KB<sub>3</sub>S<sub>5</sub> [P1], under uniaxial strain of +2.4% in the [010] direction by HSE06 hybrid DFT (remark: without LO-TO splitting) => highest-frequency Γ mode without LO–TO splitting 983 cm^-1
layered hexagonal MgMoN<sub>2</sub>, under biaxial strain of +0.8% in the (11-20) plane by DFT (PBEsol) (remark: without LO-TO splitting) => highest-frequency Γ mode without LO–TO splitting 769 cm^-1
MgAg2TiS4 [I-4] by r²SCAN+D3(BJ)-ATM (remark: without LO-TO splitting) => highest-frequency Γ mode without LO–TO splitting 412 cm^-1
Li<sub>2</sub>MgZnAs<sub>2</sub> [P-4m2] by BEEF-vdW (remark: without LO-TO splitting) => highest-frequency Γ mode without LO–TO splitting 444 cm^-1
Hf<sub>2</sub>W<sub>3</sub>Pt [R-3m] by r2SCAN meta-GGA (remark: without LO-TO splitting) => highest-frequency Γ mode without LO–TO splitting 253 cm^-1
Mo<sub>3</sub>Rh [P6<sub>3</sub>/mmc] by DFT (PBEsol) (remark: without LO-TO splitting) => highest-frequency Γ mode without LO–TO splitting 230 cm^-1
Nd<sub>2</sub>W<sub>2</sub>O<sub>9</sub> [P-1] by MACE-MPA-0+D3(BJ) (machine-learned potential) (remark: without LO-TO splitting) => highest-frequency Γ mode without LO–TO splitting 869 cm^-1
Pb2GeSn [P3m1] by HSE06 hybrid DFT (remark: without LO-TO splitting) => highest-frequency Γ mode without LO–TO splitting 188 cm^-1
wurtzite InP [P63mc], +3% shear strain between [11-20] and [0001] by GFN1-xTB (tight binding) (remark: without LO-TO splitting) => highest-frequency Γ mode without LO–TO splitting 337 cm^-1 [experiment: unstrained InP (zinc blende, F-43m): highest zone-centre phonon = 305 cm⁻¹ (single crystal, 300 K, Raman scattering)]
Mn2FeNi [Pmm2], at 6 GPa by r2SCAN meta-GGA (remark: without LO-TO splitting) => highest-frequency Γ mode without LO–TO splitting 347 cm^-1
MgHfIrZn [F-43m], in the MgTiIrZn lattice by HSE06 hybrid DFT (remark: without LO-TO splitting) => highest-frequency Γ mode without LO–TO splitting 327 cm^-1
BiTeO [I4/mmm] by DFT (PBEsol) (remark: without LO-TO splitting) => highest-frequency Γ mode without LO–TO splitting 352 cm^-1
Ti<sub>2</sub>Ni<sub>2</sub>GeSi [R3m] by HSE06 hybrid DFT (remark: without LO-TO splitting) => highest-frequency Γ mode without LO–TO splitting 363 cm^-1
PtCu<sub>2</sub>Al<sub>4</sub> [Cmmm] by DFT (PBEsol) (remark: without LO-TO splitting) => highest-frequency Γ mode without LO–TO splitting 377 cm^-1
PbSiCSn [P3m1] by DFT (PBEsol) (remark: without LO-TO splitting) => highest-frequency Γ mode without LO–TO splitting 792 cm^-1
Rb<sub>2</sub>PtSe<sub>2</sub> [Immm], under biaxial strain of +3.6% in the (100) plane by HSE06 hybrid DFT (remark: without LO-TO splitting) => highest-frequency Γ mode without LO–TO splitting 216 cm^-1
HZO [Pc], under biaxial strain of +1% in the (001) plane by DFT (PBEsol) (remark: without LO-TO splitting) => highest-frequency Γ mode without LO–TO splitting 707 cm^-1
MnFe<sub>2</sub>CuN [P4/mmm] by r2SCAN meta-GGA (remark: without LO-TO splitting) => highest-frequency Γ mode without LO–TO splitting 755 cm^-1
CrSeTe [P3m1] by r²SCAN+rVV10 (remark: without LO-TO splitting) => highest-frequency Γ mode without LO–TO splitting 257 cm^-1
Ca<sub>2</sub>RhAgN [P4/mmm] by SG4 (remark: without LO-TO splitting) => highest-frequency Γ mode without LO–TO splitting 801 cm^-1
ZnGa4P4S [R3m], +1.5% biaxial strain in the (11-20) plane, other dimensions held by DFT (PBEsol) (remark: without LO-TO splitting) => highest-frequency Γ mode without LO–TO splitting 365 cm^-1
ScPdCuSn [F-43m] by HSE06 hybrid DFT (remark: without LO-TO splitting) => highest-frequency Γ mode without LO–TO splitting 220 cm^-1
ScAgZnAl [F-43m] by PBEsol+SOC (remark: without LO-TO splitting) => highest-frequency Γ mode without LO–TO splitting 241 cm^-1
beta-cobalt pyroarsenate [C2/m], at 5 GPa by HSE06 hybrid DFT (remark: without LO-TO splitting) => highest-frequency Γ mode without LO–TO splitting 1054 cm^-1
Hg<sub>3</sub>SeTe<sub>2</sub> [I-4m2], -2.25% strain along the [100] axis, no transverse cell relaxation by PET-OMAD-S (machine-learned potential) (remark: without LO-TO splitting) => highest-frequency Γ mode without LO–TO splitting 153 cm^-1
Tl<sub>2</sub>PdHgCl<sub>6</sub> [C2/m] by DFT-LDA (remark: without LO-TO splitting) => highest-frequency Γ mode without LO–TO splitting 351 cm^-1
wurtzite magnesium selenide [P6<sub>3</sub>mc], under biaxial strain of -3% in the (10-10) plane by PET-OMat-S (machine-learned potential) (remark: without LO-TO splitting) => highest-frequency Γ mode without LO–TO splitting 292 cm^-1
InGaSSe2 [Cc] by r2SCAN meta-GGA (remark: without LO-TO splitting) => highest-frequency Γ mode without LO–TO splitting 372 cm^-1
In<sub>3</sub>AlAs<sub>2</sub>Sb<sub>2</sub> [P3m1], under uniaxial strain of -2% in the [0001] direction by PET-OMAD-S (machine-learned potential) (remark: without LO-TO splitting) => highest-frequency Γ mode without LO–TO splitting 339 cm^-1
germanium monoxide [Pmn2<sub>1</sub>] by r²SCAN+rVV10 (remark: without LO-TO splitting) => highest-frequency Γ mode without LO–TO splitting 617 cm^-1
VMoIrAu [Pmmm] by PET-OMat-S (machine-learned potential) (remark: without LO-TO splitting) => highest-frequency Γ mode without LO–TO splitting 205 cm^-1
RhAg [Pm-3m] by HSE12 (remark: without LO-TO splitting) => highest-frequency Γ mode without LO–TO splitting 191 cm^-1